HSE06 predicts that Mg4HgS5 (R3m) has an atomic volume of 23.3 Å³ per atom. HSE06 gives CsNaZn3O4 (Cm) a computed VBM–CBM gap of 3.13 eV. r2SCAN gives Hf2CoIn (C2/m) a modulus of rigidity (G) of 49 GPa and an elastic modulus of 129 GPa. r2SCAN predicts that K2Ag3Pb2O6 (P-31m) has an enthalpy of formation of -0.90 eV atom⁻¹. the RPA on a reaction (on r2SCAN's orbitals) predicts that Ba2ZnP2 (Ibam) has a ΔE_rxn (RPA) for loss of Zn(s) of 0.68 eV per Zn atom. r2SCAN gives FeCo8 (I4/mmm) a B0 of 205 GPa. r2SCAN predicts that Pd7Ag3 (C2/m) (spin-restricted) has a computed VBM–CBM gap of 0.00 eV. r2SCAN gives Rh2MnPb (Fm-3m) an atomic volume of 16.1 Å³ per atom. In experiments on it, the volume is 15.87 Å³/atom (diffraction). r2SCAN gives barium copper sulfur fluoride (BaCuSF) (P4/nmm) an atomic volume of 19.0 Å³ per atom. r2SCAN+U+rVV10 gives Mg2VO3 (Immm) a magnetization M of 0.00 μB per atom. r2SCAN predicts that TiCrC2 (R-3m) has an enthalpy of formation of -0.42 eV atom⁻¹. r2SCAN gives h-TiAl2 a computed VBM–CBM gap of 0.00 eV. r2SCAN predicts that Sr2H3I (P-3m1) has a modulus of rigidity (G) of 22 GPa and an elastic modulus of 55 GPa. r2SCAN+U predicts that orthorhombic chromium molybdate has a modulus of rigidity (G) of 34 GPa and an elastic modulus of 81 GPa. r2SCAN+rVV10 gives a (110)-oriented CaGeN surface (P4/nmm) a surface energy per unit area of 0.71 J/m^2. revTPSS gives Zr3Si2 (P4/mbm) an atomic volume of 18.4 Å³ per atom. r2SCAN gives MgFeIr (P4mm) a largest local moment of 3.16 μB, a saturation magnetic polarisation Js of 0.00 T, a magnitude of the spin polarisation of the Fermi-level density of states of 0.00 % and a magnetic energy difference ΔE = E_other − EFM (lowest-energy other order) of -14 meV per magnetic atom. r2SCAN predicts that the (20-1) surface of Fe7Co4Ga (P-1) has a surface energy per unit area of 2.42 J/m^2. DD-r2SCANH with spin-orbit coupling gives Ba3SiO5 (I4/mcm) a computed VBM–CBM gap of 6.27 eV. r2SCAN+rVV10 gives K2BeS2 (Ibam) a mass per unit volume of 2.18 g/cc, a decomposition energy (negative if stable) of -46 meV atom⁻¹ and an atomisation energy per atom of 3.73 eV atom⁻¹. r2SCAN gives K2Mg3F8 (C2/m) a B0 of 49 GPa. r2SCAN+U gives Li5Mn3Ti2O10 (P-1) an enthalpy of formation of -2.53 eV atom⁻¹. the RPA on formation and cohesion (on r2SCAN's orbitals) predicts that sulvanite Cu3VS4 has a RPA formation energy of -0.65 eV atom⁻¹. PBEsol+DMFT at 600 K, paramagnetic gives 4H-strontium manganite (P6_3/mmc) a largest equal-time local moment along one axis in DMFT of 3.12 μB, a maximum persistent local moment μ_loc (one Cartesian component, paramagnetic DMFT) of 2.90 μB and a DMFT band gap in the paramagnetic phase of 1.97 eV. In experiments on SrMnO3 (4H hexagonal perovskite, P63/mmc), the band gap is 2.5 eV (film, UV-Vis transmission).